{"compound": "rock-salt SnSb", "space_group": "Fm-3m", "method": "PET-OMAD-S (machine-learned potential)", "volume per atom [A^3/atom]": 28.1, "experiment": "volume = 28.79 Å³/atom (diffraction)"}
{"compound": "InCu2Sb", "space_group": "P-6m2, No. 187", "method": "PBEsol", "C13 [GPa]": 58.97, "C33 [GPa]": 161.2, "C44 [GPa]": 56.49, "polarization-averaged intraband plasma energy [eV]": 6.989, "basal-plane Drude plasma energy ħω_p [eV]": 7.449, "Drude ħω_p (c-axis component) [eV]": 5.963}
{"compound": "rock-salt MgS", "space_group": "Fm-3m, No. 225", "system": "at 5 GPa", "method": "PET-OMAD-S (machine-learned potential)", "remark": "without LO-TO splitting", "maximum zone-center phonon frequency (no LO-TO splitting) [cm⁻¹]": 296, "experiment": "MgS (Fm-3m) at ambient pressure: highest zone-centre phonon = 240 cm⁻¹ (infrared spectroscopy)"}
{"compound": "β-Sn", "space_group": "I41/amd", "system": "+2.4% biaxial strain in the (001) plane, other dimensions held", "method": "WC", "remark": "without LO-TO splitting", "maximum zone-center phonon frequency (no LO-TO splitting) [cm⁻¹]": 120, "experiment": "unstrained Sn (β-Sn, I41/amd): highest zone-centre phonon = 132.5 cm⁻¹ (Γ5 mode, neutron scattering)"}
{"compound": "gamma TiAl", "system": "at 15 GPa", "method": "r²SCAN", "bulk resistivity at room temperature [micro-ohm cm]": 14.0, "experiment": "TiAl (phase not stated) at ambient pressure: resistivity = 48.5 μΩ cm (fused sample)"}
{"compound": "HfSiC2", "space_group": "R3m, No. 160", "system": "+0.5% biaxial strain in the (0001) plane", "method": "PBE", "calculated Eg (direct) [eV]": 1.268}
{"compound": "Ti2CuAg", "space_group": "P4/mmm, No. 123", "method": "PET-OMAD-S (machine-learned potential)", "modulus of rigidity (Hill average) [GPa]": 36.12, "E_VRH [GPa]": 98.52, "C11 [GPa]": 142.1, "C12 [GPa]": 106.0, "C13 [GPa]": 105.9, "C33 [GPa]": 171.8}
{"compound": "MgZnSe2", "space_group": "R-3m, No. 166", "system": "+3.38% shear strain between [11-20] and [0001]", "method": "PBEsol", "remark": "doubtful", "orientationally averaged effective hole mass (harmonic average) [mₑ]": 0.508}